Simulation summary

| formula | symmetry | case | measured | functional | remark | result |
|---|---|---|---|---|---|---|
| TiTa₃C₄ | Pm3̄m, No. 221 | - | - | PBEsol | - | density of states within about 0.4 eV of the Fermi level 0.301 states/eV per atom |
| zinc-blende GaN | - | (1 1 0) surface, film thickness 7.9 Å | - | PET-OMat-S (machine-learned potential) | - | surface energy 1.75 J/m² |
| In2GaAl3N6 | P31m | - | - | r2SCAN | - | static dielectric constant 9.7 |
| β-GaS | - | 2D sheet, layer count 1 | - | PBE+D3(BJ) | - | cleavage energy 0.29 J/m² |
| Si₈GeC₅Sn₂ | P3m1, No. 156 | - | - | PBE | doubtful: the cell and its end members may not have kept one structure | energy of mixing from Si4Ge3Sn and Si4C3Sn in the P3m1 structure 29.29 meV/atom |
| Cs2AgInCl6 double perovskite | Fm-3m | - | - | PBE | - | calculated band gap 1.03 eV |
| bcc Fe | - | (0 0 1) surface, film thickness 7.1 Å | work function = 4.67 eV ((001) face) | PBEsol | - | work function 3.42 eV |
| SnPtSSe3 | Pm | sheet, 2 layers | - | r2SCAN+rVV10 | doubtful | ionization energy 5.53 eV |
| ordered GeS₀.₅Se₀.₂₅Te₀.₂₅ | Pm, No. 6 | phosphorus incorporated on the sulfur sublattice (P_S) (site 2 of 2), x_P = 12.5% | - | rev-vdW-DF2 | - | lattice constant a 4.407 Å; lattice constant b 3.834 Å; lattice constant c 11.10 Å; mean distance from the doped site to its 3 nearest neighbours 2.447 Å; change in volume per atom -0.446 % |
| Sc₂Te₃ | R3̄m, No. 166 | 2D sheet, layer count 1 | - | PBE+D3(BJ) | - | cleavage energy 0.44 J/m² |
| chalcopyrite GaCuS₂ | - | - | volume = 18.75 Å³/atom (diffraction) | r2SCAN | - | volume 18.6 Å³ per atom |
| BiSbSe₃ | R3m, No. 160 | 2D sheet, layer count 1 | - | PBE+D3(BJ) | doubtful | ionization energy 5.61 eV |